r²SCAN+rVV10 shifted to the HSE06 gap gives 3R-WS2 (R3m) a n(0) of 3.30, an electronic contribution to the dielectric constant of 10.9, a RI at 589 nm of 3.87, an optical birefringence (λ → ∞) of 0.706, an optical birefringence at 589 nm of 1.254 and a direct optical absorption onset E_onset at 1 μm⁻¹ of 2.32 eV. In experiments on it, the electronic permittivity is 6.8 (3R, along c, 77 K, derived from reflectance at 0.83 um, liquid-nitrogen temperature). In experiments on WS2 (P63/mmc), the size of the birefringence is 1.31 (roughly, optically negative, for light of 1,550 nm, by spectroscopic ellipsometry, on exfoliated multilayer flakes). In experiments on WS2 (layered, uniaxial, P63/mmc), the refractive index is 2.44 (at 1550 nm, along c, spectroscopic ellipsometry). r²SCAN+rVV10 shifted to the HSE06 gap gives Rb2CdNp2Se6 (C2/m) a n(0) of 2.34, an electronic contribution to the dielectric constant of 5.47, a RI at 589 nm of 2.60, an optical birefringence (λ → ∞) of 0.287, an optical birefringence at 589 nm of 0.495 and a direct optical absorption onset E_onset at 1 μm⁻¹ of 2.26 eV.